Compound	Symmetry	Case	Functional	Remark	Result	experiment
Sr2HfZrO6	Amm2	-	r2SCAN meta-GGA	-	calculated direct band gap 4.504 eV	-
ordered Ge2.5Si0.5N4	Pm	(100)-plane biaxial strain: +1%	DFT (PBEsol)	-	energy relative to the unstrained structure 2.642 meV per atom; avg. in-plane stress (+ = tension) 3.467 GPa	-
In6TeS5	-	2D slab, uniaxial Δa/a_0 = -1.5%, with a the shortest lattice vector	HSE06@PBE	-	calculated direct band gap 2.895 eV	-
delafossite LaCuO2	R-3m	-	PBE+D3	-	calculated direct band gap 2.675 eV	-
Cd6S3Se2Te	Cm	-	PET-OMAD-S (machine-learned potential)	-	mean atomic volume 27.3 Å³ per atom	-
La2BiO2	I4/mmm	-	DFT-LDA	doubtful: it includes the strain energy of another functional's geometry	enthalpy of formation -2.84 eV per atom	-
fergusonite YNbO4	C2/c	+2.25% uniaxial strain along [001]	DFT (PBEsol)	-	direction-averaged hole mass m_h (harmonic mean) 1.716 m0; energy relative to the unstrained structure 4.067 meV per atom; tension-positive uniaxial stress 4.605 GPa	-
wurtzite CdS	P63mc	uniaxially strained by -2.4% along [11-20]	GLLB-SC	-	calculated energy gap 2.36 eV	unstrained CdS (greenockite, P63mc): band gap = 2.4 eV
La3Sc	Imm2	uniaxially strained by -1.2% along [010]	DFT-LDA	-	mean Fermi velocity ⟨v_F⟩ 1.943 10⁵ m/s	-
Cu2MnSnTe4	I-42m	-	DFT (PBE)	-	mean atomic volume 29.9 Å³ per atom	-
CdSnO2	P4/nmm	-	HSE06@PBE	-	calculated direct band gap 1.828 eV	-
As3SbSe3Te3	Cm	-	DFT (PBEsol)	-	mean distance between the arsenic site and the 6 closest atoms 2.826 Å	-
CdZnTe2	P3m1	+0.5% biaxial strain in the (0001) plane	DFT (PBE)	-	a-axis lattice constant 4.518 Å; lattice constant c 7.413 Å; calculated density 5.486 g/cc; mean nearest-neighbour (NN) spacing 2.727 Å; minimum first-shell distance around Cd 2.820 Å; d_max from Cd to its first coordination shell 2.848 Å	-
SnSiO3	P2/c	-	DFT (PBE)	doubtful: it includes the strain energy of another functional's geometry	enthalpy of formation -2.11 eV per atom	-
YScTa2O8	P2	-	MACE-MPA-0 (machine-learned potential)	without LO-TO splitting	highest-frequency Γ mode without LO–TO splitting 791 1/cm	-
SiGe	Cm	-	AM05	doubtful: it includes the strain energy of another functional's geometry	enthalpy of formation 0.01 eV per atom	-
spinel CuV2S4	-	at a pressure of 1.5 GPa	DFT-LDA	-	total magnetic moment per atom 0.00 Bohr magnetons per atom	-
WMoSe2Te2	P-6m2	+2.25% uniaxial strain along [1-100], other dimensions held	LAK	-	m_e* 0.46 m0	-
Pt3Pd2Ni2	R3m	-	DFT (PBE)	-	mean atomic volume 14.4 Å³ per atom	-
LiHS	Ama2	+4.5% [001]/[010] shear strain	HSE06 hybrid DFT	-	calculated energy gap 4.63 eV	-
GaAlNP	P3m1	-	DFT (PBE)	without LO-TO splitting	highest-frequency Γ mode without LO–TO splitting 682 1/cm	-
KBiTi2O6	P4/mmm	at 10 GPa	DFT (PBEsol)	doubtful	direction-averaged hole mass m_h (harmonic mean) 1.474 m0	-
ordered ZnSe0.5Te0.5	Cm	-	HSE06@PBE	-	calculated energy gap 1.36 eV	ZnSe0.5Te0.5 (alloy, F-43m): band gap = 2.12 eV
ordered BiSbS1.5Se1.5	R3m	uniaxially strained by +1.5% along [1-100]	PBE+D3(BJ)	doubtful: the gap is so narrow that the bands may be inverted	m_e* 0.19 m0	-
cubic perovskite SrHfO3	-	at a pressure of 2 GPa	PET-MAD-S 1.6 (machine-learned potential)	without LO-TO splitting	highest-frequency Γ mode without LO–TO splitting 604 1/cm	-
ordered W0.25Mo0.75SSe	P3m1	-	r2SCAN+D3(BJ)	-	direction-averaged hole mass m_h (harmonic mean) 0.945 m0	-
ordered ZrGe0.5Si0.5O4	I-4	+1.6% [100] uniaxial strain, lateral dimensions fixed	DFT-LDA	-	calculated energy gap 3.68 eV	-
pseudobrookite-type MgTi2O5	-	(001)-plane biaxial strain: +1%	PET-MAD-S 1.6+D3(BJ) (machine-learned potential)	-	mean atomic volume 11.4 Å³ per atom	unstrained MgTi2O5 (Cmcm): volume = 11.37 Å³/atom (diffraction)
Ba2SnTiO6	P4/mmm	-	revPBE	-	m_e* 0.29 m0	-
PdNi3Ge2Si2	Pm	(001)-plane biaxial strain: +2%	MACE-MPA-0 (machine-learned potential)	-	mean atomic volume 13.8 Å³ per atom	-
CoPtFe	P3m1	-	PET-OMat-S (machine-learned potential)	without LO-TO splitting	highest-frequency Γ mode without LO–TO splitting 255 1/cm	-
hexagonal Ni2In	P63/mmc	at 12 GPa	DFT (PBE)	-	a-axis lattice constant 4.220 Å; lattice constant c 5.112 Å; calculated density 9.780 g/cc; mean nearest-neighbour (NN) spacing 2.476 Å; minimum first-shell distance around In 2.437 Å; d_max from In to its first coordination shell 2.751 Å	Ni2In (β, Ni2In type, P63/mmc) at ambient pressure: a = 4.179, c = 5.131 Å